DFT results

## Cu4AuPO4 (P1)
r2SCAN+rVV10 results
remark: the magnetic order is undecided
largest atomic moment: 0.70 μB
magnetisation: 0.02 T
size of the spin polarisation at Fermi level: 15 %
lead of parallel spins over the best other order: -10 meV per magnetic atom

## pyrite-type NiS2 (Pa-3)
r2SCAN meta-GGA results
largest atomic moment: 1.31 μB
magnetisation: 0.00 T
lead of parallel spins over the best other order: -90 meV per magnetic atom
expt.: ordered moment = 1.2 μB (pyrite, for Ni, antiferromagnetic moment)

## Fe2Nb4O13 (C2/m)
r2SCAN+U+rVV10 results
largest atomic moment: 3.93 μB
magnetisation: 0.00 T
lead of parallel spins over the best other order: -84.3 meV per magnetic atom

## SrW3 (Cmcm)
r2SCAN meta-GGA results
remark: the magnetic order is undecided
largest atomic moment: 0.08 μB
magnetisation: 0.00 T
size of the spin polarisation at Fermi level: 9 %

## AuCa2Co4Cu5Ge4O24 (Fddd)
r2SCAN meta-GGA results
largest atomic moment: 0.58 μB
magnetisation: 0.06 T
lead of parallel spins over the best other order: 42 meV per magnetic atom

## FeLaO6PbSr (P2_1)
r2SCAN+U results
largest atomic moment: 3.95 μB
magnetisation: 0.00 T
lead of parallel spins over the best other order: -47 meV per magnetic atom

## Cd3IrO6 (Ia-3)
r2SCAN meta-GGA results
largest atomic moment: 1.02 μB
magnetisation: 0.00 T
lead of parallel spins over the best other order: -119 meV per magnetic atom

## NbNiO5Y (P-1)
r2SCAN+U results
remark: the magnetic order is undecided
largest atomic moment: 1.67 μB
magnetisation: 0.12 T
lead of parallel spins over the best other order: -28 meV per magnetic atom

## MnNb3Se8 (P-3m1)
r2SCAN+rVV10 results
remark: the magnetic order is undecided
largest atomic moment: 3.76 μB
magnetisation: 0.00 T
size of the spin polarisation at Fermi level: 0.00 %
lead of parallel spins over the best other order: -2.3 meV per magnetic atom

## CuCl2 (I41/a)
r2SCAN meta-GGA results
largest atomic moment: 0.58 μB
magnetisation: 0.18 T
lead of parallel spins over the best other order: 4 meV per magnetic atom
expt.: CuCl2 (C2/m): ordered moment = 0.5 μB (for Cu, at 2 K, by neutron diffraction, on a powder)

## Li13Mn4O12P7 (I-42m)
HSE06 hybrid DFT results
largest atomic moment: 4.17 μB
magnetisation: 0.00 T
lead of parallel spins over the best other order: -377 meV per magnetic atom

## MgS4V2 (Fd-3m)
r2SCAN+rVV10 results
remark: the magnetic order is undecided
largest atomic moment: 1.82 μB
magnetisation: 0.35 T
size of the spin polarisation at Fermi level: 100 %
lead of parallel spins over the best other order: 2 meV per magnetic atom